tetragonal Cu3PdSc4 in P4/mmm by DFT-r2SCAN -> optical absorption per unit volume of a small spherical particle in water between 400 and 700 nm 28 μm²/μm³, optical absorption per unit volume of a small spherical particle in water between 700 and 1350 nm 8.1 μm²/μm³
orthorhombic Dy2HfS5 in Pnma by DFT-r2SCAN -> effective mass of electrons 0.71 m_0
orthorhombic Rh3ScSi2 in Imma by DFT-r2SCAN -> NN Rh–Si separation 2.38 angstrom, NN Sc–Rh separation 2.94 angstrom
monoclinic Ga4Ti3Zr2 in P2_1/c by DFT-r2SCAN -> Ga 4p electron count per atom (filled states) 2.5, gallium 4p band centre (filled states only, Fermi level at zero) -2.21 eV
Bi3ScSe6 in P21/m by r²SCAN+rVV10 -> valence-band separation E_v1 − E_v2 0.18 eV
cubic MoNi4Rh in F-43m by DFT-r2SCAN -> Bader partial charge averaged over Mo sites 0.95 e, Bader partial charge averaged over Ni sites -0.14 e, Bader partial charge averaged over Rh sites -0.38 e
monoclinic C4H8CuF2N2O2 in P2_1/c by r²SCAN+rVV10 -> V/N 9 A^3/atom; vs measured: volume 9.85 Å³/atom (298 K, diffraction)
rhombohedral Al2Mo3V3 in R32 by DFT-r2SCAN -> enthalpy of formation -0.3 eV per atom
orthorhombic Cs2S2Zn in Ibam by r²SCAN+rVV10 shifted to the HSE06 gap -> RI (long-wavelength limit) 2.01, optical permittivity ε_opt 4.04, index of refraction at 589 nm 2.08, long-wavelength refractive-index anisotropy 0.075, birefringence at 589 nm 0.086, constringence 19
ScMn4Al8 in I4/mmm by DFT-r2SCAN -> electric field gradient V_zz at Sc 0.55 ×10²¹ V/m², EFG asymmetry parameter η at the Sc site 0.00, Sc quadrupolar coupling constant C_Q (absolute value) 2.94 MHz, highest zero-field quadrupole resonance frequency of the Sc nuclei 0.631 MHz, electric field gradient V_zz at Mn -3.27 ×10²¹ V/m², EFG asymmetry parameter η at the Mn site 0.00
monoclinic C22H12Br2N2O2 in Pc by r²SCAN+rVV10 -> NN C–H separation 1.08 angstrom, NN O–N separation 1.21 angstrom, NN C–N separation 1.32 angstrom, NN C–C separation 1.36 angstrom, NN C–Br separation 1.88 angstrom
MnGaF5 in C2/c by r²SCAN+U -> electric field gradient V_zz at Mn -5.10 ×10²¹ V/m², EFG asymmetry parameter η at the Mn site 0.10, Mn quadrupolar coupling constant C_Q (absolute value) 40.7 MHz, highest zero-field quadrupole resonance frequency of the Mn nuclei 12.2 MHz, electric field gradient V_zz at Ga 5.77 ×10²¹ V/m², EFG asymmetry parameter η at the Ga site 0.51
orthorhombic AlLa2Pt6Si in Pmmn by DFT-r2SCAN -> enthalpy of formation -1.1 eV per atom
monoclinic CoIrKSe3 in P2_1/m by DFT-r2SCAN -> NN Co–Se separation 2.35 angstrom, NN Ir–Se separation 2.48 angstrom, NN K–Se separation 3.30 angstrom
cubic AuGa2 in Fm-3m by DFT-r2SCAN -> DOS(E_F) 0.28 per eV per atom
cubic Au3Bi4Sm3 in I-43d by r²SCAN+rVV10 -> effective mass of electrons 0.20 m_0